We ran PBE on Bi substituting for Si (Bi_Si) (site 3 of 6) in monoclinic SiGe in Pm (1 out of 12) and found that its unit-cell edge length a is 6.983 Å, its unit cell dimension b is 4.032 Å, its length of lattice vector c is 9.809 Å, its average distance from the dopant site to its 4 nearest neighbors is 2.684 Å and its relative variation of the volume per atom is 4.209 %.
When Al substituting for Zn (Al_Zn) in trigonal zinc germanium nitride in P3m1 (25% Al doping) is calculated with PBE, the unit-cell edge length a is 3.249 Å, the length of lattice vector c is 5.264 Å, the average distance from the dopant site to its 4 nearest neighbors is 1.923 Å and the relative variation of the volume per atom is 0.428 %.
When S substituting for N (S_N) (site 4 of 4) in rhombohedral GeSi2N4 in R3m (1 out of 16) is calculated with PBE, the unit-cell edge length a is 5.725 Å, the length of lattice vector c is 14.05 Å, the average distance from the dopant site to its 4 nearest neighbors is 2.234 Å and the relative variation of the volume per atom is 5.300 %.
We ran r2SCAN on cubic TiZrBa2O6 in Fm-3m and found that its unit-cell edge length a is 8.196 Å.
We ran PBEsol on Ga substituting for Zn (Ga_Zn) (site 3 of 5) in 15R-zinc sulfide (5% Ga doping) and found that its unit-cell edge length a is 3.802 Å, its length of lattice vector c is 46.66 Å, its average distance from the dopant site to its 4 nearest neighbors is 2.422 Å and its relative variation of the volume per atom is 1.188 %.
We ran PBEsol on LiBaGaP2 in I-4m2 and found that its unit-cell edge length a is 3.967 Å, its length of lattice vector c is 13.05 Å, its theoretical density is 4.464 g/cm3, its average nearest-neighbor distance is 2.632 Å and its minimum atomic pair distance r_min is 2.454 Å.
When hexagonal ZnK6Se4 in P6_3mc is calculated with PBE, the unit-cell edge length a is 10.28 Å, the length of lattice vector c is 8.016 Å, the theoretical density is 2.787 g/cm3, the average nearest-neighbor distance is 2.972 Å and the mean bond length at the K site for 9-fold coordination is 3.575 Å.
We ran r2SCAN on S substituting for Se (S_Se) in cubic Hg4Te3Se in P-43m (1 out of 4) and found that its unit-cell edge length a is 6.468 Å, its average distance from the dopant site to its 4 nearest neighbors is 2.624 Å and its relative variation of the volume per atom is -0.716 %.
We ran PBE on I substituting for Te (I_Te) in tetragonal zinc telluride in I-4m2 (25% I doping, -1.2% biaxial strain in the (001) plane) and found that its unit-cell edge length a is 4.318 Å, its length of lattice vector c is 6.673 Å, its average distance from the dopant site to its 4 nearest neighbors is 2.895 Å and its relative variation of the volume per atom is 6.634 %.
We ran PBE on N substituting for O (N_O) (site 2 of 4) in rhombohedral magnesium aluminate in R3m (1 out of 16) and found that its unit-cell edge length a is 5.752 Å, its length of lattice vector c is 14.31 Å, its average distance from the dopant site to its 4 nearest neighbors is 1.992 Å and its relative variation of the volume per atom is 0.971 %.
When GeSe (R3m) is measured, c = 10.01 Å (powder XRD). When GeSe (Pnma) is measured, the density is 5.6 g/cm³. When rhombohedral germanium selenide is calculated with rev-vdW-DF2, the unit-cell edge length a is 3.961 Å, the length of lattice vector c is 10.22 Å, the theoretical density is 5.436 g/cm3, the average nearest-neighbor distance is 2.674 Å and the mean bond length at the Se site for 3-fold coordination is 2.674 Å.
When Bi substituting for Cd in CdAl2S4 in I41/amd (1 in 4) is calculated with PBEsol, the unit-cell edge length a is 7.304 Å, the length of lattice vector c is 10.40 Å, the average distance from the dopant site to its 4 nearest neighbors is 2.638 Å and the relative variation of the volume per atom is 2.889 %.
When Ag substituting for Mg (Ag_Mg) (site 1 of 2) in hexagonal magnesium sulfide in P6_3mc (1 out of 16) is calculated with r2SCAN, the unit-cell edge length a is 4.008 Å, the length of lattice vector c is 13.08 Å, the average distance from the dopant site to its 4 nearest neighbors is 2.525 Å and the relative variation of the volume per atom is 0.300 %.
When a Mg substitutional (Mg_Cu) in copper (1 out of 27) is calculated with PBE (remark: doubtful: the k-mesh, or the interpolation on it, may be too coarse), the unit-cell edge length a is 3.662 Å and the relative variation of the volume per atom is 1.536 %.
We ran PBEsol on Zn substituting for Si (14-fold site) in TiNbSi4 in F222 (25% Zn) and found that its unit-cell edge length a is 4.856 Å, its unit cell dimension b is 8.241 Å, its length of lattice vector c is 8.709 Å, its average distance from the dopant site to its 14 nearest neighbors is 2.853 Å and its relative variation of the volume per atom is 3.005 %.
In experiments on Nb5Si3 (P63/mcm), a = 7.536, c = 5.248 Å (γ, Mn5Si3 type (D88)). When hexagonal pentaniobium trisilicide in P6_3/mcm is calculated with PBE, the unit-cell edge length a is 7.565 Å and the length of lattice vector c is 5.273 Å.
When trigonal Hf4S2Se3Te3 in P3m1 is calculated with PBE+D3(BJ), the unit-cell edge length a is 3.739 Å and the length of lattice vector c is 24.92 Å.
When C substituting for N (C_N) (site 2 of 4) in orthorhombic Sc2YN3 in Pmmm (1 out of 12) is calculated with PBEsol, the unit-cell edge length a is 3.266 Å, the unit cell dimension b is 4.607 Å, the length of lattice vector c is 9.843 Å, the average distance from the dopant site to its 6 nearest neighbors is 2.352 Å and the relative variation of the volume per atom is 0.825 %.
Experiment gives H2MgO2 (P-3m1) a = 3.147, c = 4.769 Å (brucite, 299 K, X-ray diffraction) and a density of 2.4 g/cm³ (brucite, synthetic). When brucite (H2MgO2) is calculated with PBE+D3(BJ), the unit-cell edge length a is 3.149 Å, the length of lattice vector c is 4.590 Å, the theoretical density is 2.457 g/cm3, the average nearest-neighbor distance is 1.196 Å and the mean bond length at the Mg site for 6-fold coordination is 2.095 Å.
We ran PBE on C substituting for N (C_N) (next to 3 Ga and 1 Sc) in hexagonal ScGa2N3 in P6_3mc (1 out of 24) and found that its unit-cell edge length a is 3.329 Å, its length of lattice vector c is 15.97 Å, its average distance from the dopant site to its 4 nearest neighbors is 2.071 Å and its relative variation of the volume per atom is 0.456 %.
When monoclinic GeSi3O8 in C2/m is calculated with PBE, the unit-cell edge length a is 8.601 Å, the unit cell dimension b is 5.518 Å and the length of lattice vector c is 4.312 Å.
When rhombohedral InSbTe3 in R3m is calculated with PBE+D3(BJ), the unit-cell edge length a is 4.276 Å, the length of lattice vector c is 29.17 Å, the theoretical density is 6.680 g/cm3, the average nearest-neighbor distance is 2.985 Å and the average layer spacing d_avg is 9.723 Å.
We ran PBE on orthorhombic Al4ZnPd in I222 ((100) biaxial strain, ε∥ = -1.2%) and found that its unit-cell edge length a is 4.961 Å, its unit cell dimension b is 6.162 Å and its length of lattice vector c is 6.297 Å.
When SnSiGeO6 in P1 is calculated with r2SCAN, the unit-cell edge length a is 4.881 Å, the unit cell dimension b is 5.184 Å and the length of lattice vector c is 5.748 Å.